Calculated properties

| Formula | Symmetry | Case | expt. | Theory | Remark | Result |
|---|---|---|---|---|---|---|
| La₃RuZn₂ | P4/mmm, tetragonal | - | - | PBEsol+DMFT | - | maximum long-time d-shell magnetic moment in the paramagnetic phase 0.190 Bohr magnetons; max. instantaneous d moment 1.506 Bohr magnetons; effective mass enhancement 1.062 |
| wurtzite InN | P6₃mc, hexagonal | ε_[11-20] = -2.4%, uniaxial | unstrained InN (P63mc): band gap = 0.7 eV (photoluminescence) | r²SCAN | - | calculated bandgap 0.0 eV |
| ordered Ba₀.₂₅Sr₀.₂₅Ca₀.₅N₂ | P2, monoclinic | - | - | r²SCAN | - | enthalpy of formation -0.6 eV atom⁻¹ |
| PtPd₂Cu | P4/mmm, tetragonal | - | - | HSEsol | without LO-TO splitting | highest-frequency Γ mode without LO–TO splitting 238 cm^-1 |
| LiAlI₄ | I-4, tetragonal | under biaxial strain of -1% in the (100) plane | - | GGA-PBEsol | - | lowest Γ-point phonon frequency excluding acoustic modes (imaginary reported as negative) 28.15 cm^-1 |
| Li₂CdGeS₃Se | Cm, monoclinic | - | - | GGA-PBEsol | - | lowest Γ-point phonon frequency excluding acoustic modes (imaginary reported as negative) 64.01 cm^-1 |
| 2H-YCuO2 | P63/mmc | +1.6% uniaxial strain along [0001] | - | r²SCAN | - | E_strain 2.694 meV atom⁻¹; longitudinal stress in uniaxial tension (+) or compression (−) 3.555 GPa |
| CoCu₂In₂ | P3m1, trigonal | under 8 GPa | - | GGA-PBEsol | doubtful | magnetic moment 0.0 μB per atom |
| CaCoF₆ | R-3m, rhombohedral | - | - | PET-OMat-S (machine-learned potential) | without LO-TO splitting | highest-frequency Γ mode without LO–TO splitting 596 cm^-1 |
| GeSiN₂O | Cm, monoclinic | - | - | HSE06+BSE | - | lowest direct exciton binding energy 0.523 eV; EX (lowest bright state) 5.065 eV; n at 589 nm including e–h interaction 1.996 |
| NiPt | R-3m | - | NiPt (disordered, Fm-3m): saturation moment per atom = 0.25 μB (disordered, vibrating sample magnetometer) | r²SCAN | - | magnetic moment 0.6 μB per atom |
| Pb₂AlTaO₆ | Fm-3m, cubic | under biaxial strain of -3% in the (001) plane | - | PBEsol+SOC | - | calculated bandgap 2.1 eV |
| NaFeO3 | R-3 | - | - | MACE-MPA-0+D3(BJ) (machine-learned potential) | - | lowest Γ-point phonon frequency excluding acoustic modes (imaginary reported as negative) 157.3 cm^-1 |
| Cu3Au-type MnNi₃ | - | ε_[001] = +2%, uniaxial | - | GGA-PBEsol | without LO-TO splitting | highest-frequency Γ mode without LO–TO splitting 299 cm^-1 |
| ordered CaSe₀.₅Te₀.₅ | P-6m2, hexagonal | - | - | GGA-PBEsol | - | enthalpy of formation -1.6 eV atom⁻¹ |
| Al₆PAs₂Sb₃ | P3m1, trigonal | under biaxial strain of +0.75% in the (0001) plane | - | PET-OMat-S (machine-learned potential) | - | E_strain 1.173 meV atom⁻¹; average in-plane stress (tensile positive) 0.944 GPa |
| alpha-O | C2/m | - | - | rVV10 | without LO-TO splitting | highest-frequency Γ mode without LO–TO splitting 1495 cm^-1 |
| AgCuCdSiS₄ | I-4, tetragonal | - | - | AK13 | - | mean high-frequency relative permittivity 5.598; direction-averaged n(0) 2.366 |
| ordered In₀.₇₅Al₀.₂₅Sb₀.₅As₀.₅ | C2, monoclinic | under 1.5 GPa | - | DD-r2SCANH+SOC | - | calculated bandgap 0.9 eV |
| LaCoGa₃ | I4mm, tetragonal | in the LaCoSi₃ lattice | - | GGA-PBEsol | - | intrinsic resistivity at 300 K 50 μΩ·cm |
| Sr₂IrPtGe₆ | Amm2, orthorhombic | - | - | HSE | - | density of states within about 0.4 eV of the Fermi energy 0.258 states/eV per atom; ΔE_mix vs. I4mm SrIrGe₃ and I4mm SrPtGe₃ -7.637 meV atom⁻¹ |
| ZrAuCu₄ | F-43m, cubic | under biaxial strain of +1.6% in the (111) plane | - | GGA-PBEsol | - | calculated bandgap 0.0 eV |
| TeO₃ | R-3c, rhombohedral | under biaxial strain of +0.8% in the (10-10) plane | unstrained TeO3 (R-3c): a = 4.896, c = 13.022 Å (diffraction), density = 5.1 g/cm³ | r²SCAN | - | c lattice constant 13.18 angstrom; mass per unit volume 6.244 g/cc; mean nearest-neighbour distance 1.920 angstrom; shortest Te–neighbor distance in the first coordination shell 1.919 angstrom; d_max from Te to its first coordination shell 1.924 angstrom; εzz (z normal to the (10-10) plane) -0.425 % |
| ordered Ta₀.₅Nb₀.₅SbO₅ | Amm2, orthorhombic | - | - | r²SCAN | - | effective mass of electrons 1.05 m_e |